Calculated properties

## B3 C3 Mo4 Sc4 (P1̄, No. 2)
r²SCAN+D3(BJ) results
calculated bandgap: 0.00 eV

## Al1 As4 B1 In2 (Amm2, No. 38)
PBEsol results
calculated bandgap: 0.00 eV

## Ni2 O5 Y2 (P4₂/m, No. 84)
r2SCAN results
elastic stiffness constant C44: 50.02 GPa
Poisson's ratio (Hill): 0.317
longitudinal acoustic velocity (polycrystalline average): 6.670 km/s
polycrystalline shear wave velocity: 3.455 km/s
elastic-constant Debye temperature TD: 511.9 K

## Pb2SSe (Pmn21), (100) surface, 4.3 Å film
PBEsol results
CBM depth below vacuum: 3.27 eV

## Fe4Co5 (I4/mmm), (100) surface, 8.4 Å film
r2SCAN results
γ_surf: 2.75 J/m²

## wurtzite ZnTe (P63mc)
HSE06 results
calculated max. energy gap near EF: 2.243 eV
calculated E_LUMO − E_HOMO: 2.243 eV
measured: ZnTe (P63mc): band gap = 2.3 eV (nanostructure, micro-photoluminescence of single nanowires at room temperature)

## Cu1 Pd12 Pt1 Ta1 V1 (Immm, No. 71)
PET-OMAD-S (machine-learned potential) results
polycrystalline shear wave velocity: 2.459 km/s
elastic-constant Debye temperature TD: 337.9 K

## C5 Nb1 Ta3 V1 (R3m, No. 160)
HSE12s results
electronic DOS in a window of about ±0.4 eV centered on the Fermi energy: 0.308 states/eV per atom

## As1 F5 Fr2 O1 (100) (I4mm, No. 107), 12.7 Å thick film
HISS results
CBM depth below vacuum: 1.65 eV

## Mg5Rh6Cu (Immm), (001) surface, 19.4 Å film
r²SCAN+SOC results
remark: doubtful: it includes the strain energy of another functional's geometry
γ_surf: 1.71 J/m²

## Cu7 Ni3 (C2/m, No. 12)
MACE-MPA-0 (machine-learned potential) results
average volume per atom: 11.6 Å^3/atom

## Ir2 Sc3 Sn1 (P4/mmm, No. 123)
PBEsol results
remark: without LO-TO splitting
top zone-centre optical mode: 321 cm⁻¹

## O1 Ti12 Zr6 (R3̄m, No. 166), neutral point defect Hᵢ, 38 atoms per supercell
r2SCAN results
electronic DOS in a window of about ±0.4 eV centered on the Fermi energy: 1.056 states/eV per atom

## Ni3 Sr1 (R3̄m, No. 166)
PBEsol results
formation energy per atom: 0.00 eV per atom

## scheelite-type LuVO4 (I41/a), Ba substituting for Lu, 1 in 4
AM05 results
remark: doubtful: it includes the strain energy of another functional's geometry
energy of substitution: 4.35 eV

## Al2 Ca1 Ga2 (P4/nmm, No. 129)
r2SCAN results
calculated bandgap: 0.00 eV

## Ag2 Ca1 Li2 P2 (R3̄m, No. 166)
PBEsol results
electronic DOS in a window of about ±0.2 eV centered on the Fermi energy: 0.130 states/eV per atom
modulus of rigidity (Hill average): 35.90 GPa
Young's modulus (Voigt–Reuss–Hill average): 90.30 GPa
elastic stiffness constant C11: 145.7 GPa
elastic stiffness constant C12: 60.47 GPa
elastic stiffness constant C13: 20.26 GPa

## Ge1 Hf1 Ti1 (P6̄2m, No. 189)
r2SCAN results
a: 7.047 Å
c lattice constant: 3.696 Å
mass per unit volume: 9.371 g/cc
mean nearest-neighbour (NN) spacing: 2.675 Å
closest atom–atom distance: 2.551 Å

## γ-InSe (R3m)
HSE06 results
calculated max. energy gap near EF: 1.146 eV
calculated E_LUMO − E_HOMO: 1.146 eV
measured: band gap = 1.35 eV (at an unstated temperature, from exciton peaks in transmission)

## TaNb5V2C4 (Pm), neutral Ta-on-Nb antisite (site 1 of 5), 24-atom cell, from the pure elements
r²SCAN+D3(BJ) results
E_f: -0.19 eV

## Co5 Si1 (P4/mmm, No. 123)
r2SCAN results
magnetic moment per atom: 1.27 Bohr magnetons per atom

## ordered SnS₀.₅Se₁.₅ (Cm, No. 8)
HSE06+D3 results
mean interlayer spacing ⟨d⟩: 6.309 Å

## Cu2 Ga1 Hf2 (P4/mbm, No. 127)
MACE-MPA-0 (machine-learned potential) results
remark: without LO-TO splitting
top zone-centre optical mode: 233 cm⁻¹

## La1 O6 Sc3 (R3, No. 146), point defect Zr_{La}, site fraction 1/4
PBEsol results
total magnetization of the cell: 1 Bohr magnetons
maximum local spin moment: 0.215 Bohr magnetons

## ordered Sn₀.₀₆₂₅Si₀.₉₃₇₅ (Pmm2, No. 25), point defect Ge_{Si} (site 2 of 11), site fraction 1/30
GW (G0W0@HSE06) results
calculated max. energy gap near EF: 0.848 eV
calculated E_LUMO − E_HOMO: 0.848 eV

## Mg2 Y3 (P4/mmm, No. 123)
MEAM (force field) results
average volume per atom: 27.9 Å^3/atom

## B1 Fe2 Rh6 (Fm3̄m, No. 225), point defect Ga_{B}, site fraction 1/4
r2SCAN results
energy of substitution: 4.51 eV

## Cu2 Ge2 U1 (100) (I4/mmm, No. 139), 6.0 Å thick film
r2SCAN results
work function Φ: 4.14 eV

## Ti₂GaN MAX phase, point defect Pb_{Ti}, site fraction 1/16
HSE06 results
energy of substitution: 5.54 eV

## ordered In₀.₄Al₀.₆P (R3m, No. 160)
r2SCAN results
electron effective mass: 0.36 m0

## Ge1 Ni1 V1 (001) (P2₁/m, No. 11), 13.4 Å thick film
N12 results
work function Φ: 4.16 eV

## Al2 Ca1 Cu2 (100) (I4/mmm, No. 139), 6.2 Å thick film
PBEsol results
γ_surf: 1.23 J/m²